DFT results

| compound | symmetry | case | theory | result | observed |
|---|---|---|---|---|---|
| Te4 Ti1 V1 | - | Bi on the Te site (Bi_Te) (next to 1 Ti and 2 V) in a sheet, substituted fraction x = 1/24 | PBEsol | cell parameter a 3.579 Å; lattice constant b 6.194 Å; z_max − z_min of the atomic positions 3.699 Å; average distance from the dopant site to its 3 nearest neighbors 2.895 Å; areal strain based on area per atom -0.595 % | - |
| potassium tetrafluoroaluminate (KAlF4) | No. 127 | - | PBEsol | cell parameter a 5.059 Å; lattice parameter c 6.193 Å; density ρ 2.976 g cm⁻³; nearest-neighbor distance averaged over all atoms 1.979 Å; average bond length from K to its 8 closest atoms 2.849 Å | a = 5.043, c = 6.164 Å (diffraction) |
| As3 P1 Ta4 | No. 5 | - | r2SCAN | cell parameter a 4.829 Å; lattice constant b 11.62 Å; lattice parameter c 4.829 Å | - |
| Mo4 S1 Se3 Te4 | No. 6 | - | r2SCAN+rVV10 | cell parameter a 5.902 Å; lattice constant b 3.408 Å; lattice parameter c 13.61 Å | - |
| GaAl2Sb3 | P3m1 | - | PBEsol | cell parameter a 4.345 Å; lattice parameter c 10.63 Å; density ρ 4.672 g cm⁻³; nearest-neighbor distance averaged over all atoms 2.656 Å; shortest interatomic distance d_min 2.647 Å | - |
| titanium monosilicide (TiSi) | No. 65 | As on the Si site (As_Si), 1-in-16 doping, with +0.8% equibiaxial strain parallel to (010) | PBEsol | cell parameter a 3.660 Å; lattice constant b 4.142 Å; lattice parameter c 3.816 Å; average distance from the dopant site to its 12 nearest neighbors 2.786 Å; change in cell volume per atom 1.691 % | - |
| gold(I) bromide (AuBr) | - | ultrathin sheet | PBEsol | cell parameter a 5.756 Å; lattice constant b 5.885 Å; z_max − z_min of the atomic positions 4.010 Å | - |
| Nb1 Ru6 Ta1 | No. 123 | Pd on the Ru site (Pd_Ru) (next to 8 Ru and 4 Ta), substituted fraction x = 1/24 | r2SCAN | cell parameter a 3.880 Å; lattice parameter c 7.750 Å; average distance from the dopant site to its 12 nearest neighbors 2.763 Å; change in cell volume per atom 0.131 % | - |
| C15 Laves phase BaRh2 | - | La on the Ba site (La_Ba), substituted fraction x = 1/8 | r2SCAN | cell parameter a 7.846 Å; average distance from the dopant site to its 16 nearest neighbors 3.217 Å; change in cell volume per atom -0.696 % | - |
| Ba1 O9 Sr2 Ti3 | No. 164 | - | PBE | cell parameter a 5.614 Å; lattice parameter c 6.870 Å; density ρ 5.314 g cm⁻³; nearest-neighbor distance averaged over all atoms 2.143 Å; average bond length from Ti to its 6 closest atoms 1.984 Å | - |
| Ge2 Hf1 O8 Si1 | No. 47 | - | PBE | cell parameter a 2.939 Å; lattice constant b 6.367 Å; lattice parameter c 6.500 Å | - |
| Ag3 In1 | No. 12 | Pb on the In site (Pb_In), 16.7% Pb doping | r2SCAN | cell parameter a 12.51 Å; lattice constant b 3.094 Å; lattice parameter c 10.02 Å; average distance from the dopant site to its 12 nearest neighbors 3.119 Å; change in cell volume per atom 1.582 % | - |
| WSSe | P3m1 | - | PBE+D3(BJ) | cell parameter a 3.216 Å; lattice parameter c 24.91 Å | - |
| Hf2 O8 Si1 Sn1 | No. 119 | Bi on the Sn site (Bi_Sn), substituted fraction x = 1/4 | LDA | cell parameter a 6.634 Å; lattice parameter c 6.400 Å; average distance from the dopant site to its 4 nearest neighbors 2.046 Å; change in cell volume per atom 1.311 % | - |
| B1 C2 N1 | No. 17 | S on the N site (S_N), 25% S doping | PBE | cell parameter a 3.772 Å; lattice constant b 3.750 Å; lattice parameter c 3.777 Å; average distance from the dopant site to its 4 nearest neighbors 1.795 Å; change in cell volume per atom 12.64 % | - |
| Hf1 N3 Ti2 | No. 164 | - | PBEsol | cell parameter a 3.054 Å; lattice parameter c 14.88 Å | - |
| trigonal selenium | No. 154 | substitutional Br (Br_Se), substituted fraction x = 1/27 | PBE+D3(BJ) | cell parameter a 4.048 Å; lattice parameter c 5.264 Å; average distance from the dopant site to its 2 nearest neighbors 2.840 Å; change in cell volume per atom -1.025 % | - |
| Mo1 Si8 W3 | No. 10 | - | PBE | cell parameter a 4.552 Å; lattice constant b 4.566 Å; lattice parameter c 7.902 Å | - |
| Hg1 In1 | No. 166 | Zn on the In site (Zn_In), 25% Zn doping | PBE | cell parameter a 3.692 Å; lattice parameter c 13.25 Å; average distance from the dopant site to its 6 nearest neighbors 3.070 Å; change in cell volume per atom -4.625 % | - |
| cubic aluminum arsenide | - | Te on the As site (Te_As), substituted fraction x = 1/16 | PBEsol | cell parameter a 5.704 Å; average distance from the dopant site to its 4 nearest neighbors 2.717 Å; change in cell volume per atom 1.173 % | - |
| Cl2 P2 Ti1 Zr1 | - | Bi on the Ti site (Bi_Ti) in a sheet, substituted fraction x = 1/6 | r2SCAN | cell parameter a 3.656 Å; lattice constant b 6.317 Å; z_max − z_min of the atomic positions 3.296 Å; average distance from the dopant site to its 6 nearest neighbors 2.946 Å; areal strain based on area per atom 2.804 % | - |
| B20 nickel monosilicide | No. 198 | - | PBEsol | cell parameter a 4.469 Å; density ρ 6.457 g cm⁻³; nearest-neighbor distance averaged over all atoms 2.342 Å; shortest interatomic distance d_min 2.342 Å | NiSi (orthorhombic, Pnma): density 5.97 g/cm³ (calculated from X-ray lattice constants) |
| S1 Se1 Ti1 | No. 160 | - | PBE+D3(BJ) | cell parameter a 3.376 Å; lattice parameter c 17.95 Å; density ρ 4.470 g cm⁻³; nearest-neighbor distance averaged over all atoms 2.470 Å; mean interlayer spacing ⟨d⟩ 5.983 Å | - |
| barium iron tantalate (Ba2FeTaO6) | No. 123 | N on the O site (N_O) (next to 1 Ta), 16.7% N doping | PBE | cell parameter a 4.044 Å; lattice parameter c 8.391 Å; mean distance between the dopant and the closest atom 1.758 Å; change in cell volume per atom -0.279 % | - |
| Hf1 W4 Zr1 | No. 216 | - | PBE | cell parameter a 7.638 Å | - |
| alpha-cadmium sulfate | - | Ag on the Cd site (Ag_Cd), substituted fraction x = 1/4 | PBE | cell parameter a 6.589 Å; lattice constant b 4.874 Å; lattice parameter c 4.899 Å; average distance from the dopant site to its 6 nearest neighbors 2.425 Å; change in cell volume per atom 0.304 % | - |
| NaLi2F3 | P21/m | - | PBEsol | cell parameter a 5.353 Å; lattice constant b 2.958 Å; lattice parameter c 7.316 Å | - |
| Hf1 Mo1 P2 | No. 44 | - | PBE | cell parameter a 3.264 Å; lattice constant b 3.428 Å; lattice parameter c 11.60 Å; density ρ 8.610 g cm⁻³; nearest-neighbor distance averaged over all atoms 2.510 Å; shortest interatomic distance d_min 2.452 Å | - |
| Cs1 H4 Rb3 | No. 221 | Na on the Cs site (Na_Cs), substituted fraction x = 1/4 | PBEsol | cell parameter a 5.932 Å; average distance from the dopant site to its 6 nearest neighbors 2.697 Å; change in cell volume per atom -4.693 % | - |
| 3R graphite (carbon) | - | - | rev-vdW-DF2 | cell parameter a 2.466 Å; lattice parameter c 9.974 Å; density ρ 2.279 g cm⁻³; nearest-neighbor distance averaged over all atoms 1.423 Å; mean interlayer spacing ⟨d⟩ 3.325 Å | a = 2.46, c = 10.1 Å (graphite, rhombohedral (β), hexagonal axes); C (phase not stated): density 3.52 g/cm³ (single crystal, 298 K, listed as crystal) |
| Ba1 O6 Sr1 Zr2 | No. 121 | N on the O site (N_O) (site 1 of 2), 16.7% N doping | PBE | cell parameter a 5.887 Å; lattice parameter c 8.645 Å; average distance from the dopant site to its 2 nearest neighbors 2.190 Å; change in cell volume per atom 1.883 % | - |
| S1 Te2 Zn3 | No. 156 | - | PBEsol | cell parameter a 4.125 Å; lattice parameter c 20.33 Å | - |